* Sc2SSe2 [Immm, orthorhombic], at 3 GPa: mBEEF computed E_g^dir 1.486 eV
* NbNi3 [Pmmn], -2% uniaxial strain along [010]: r2SCAN (remark: without LO-TO splitting) ω_max(Γ) 282 1/cm
* Ga2In2Te5Se [Cm, monoclinic]: rVV10 lowest optical-branch frequency at the BZ center (negative for an imaginary mode) 21.91 1/cm
* LiZnN (lithium zinc nitride) [F-43m, cubic], -1% uniaxial strain along [111]: PET-OMat-S+D3(BJ) (machine-learned potential) cell volume per atom 9.5 Å^3/atom [experiment: unstrained LiZnN (F-43m): volume 9.67 Å³/atom (diffraction)]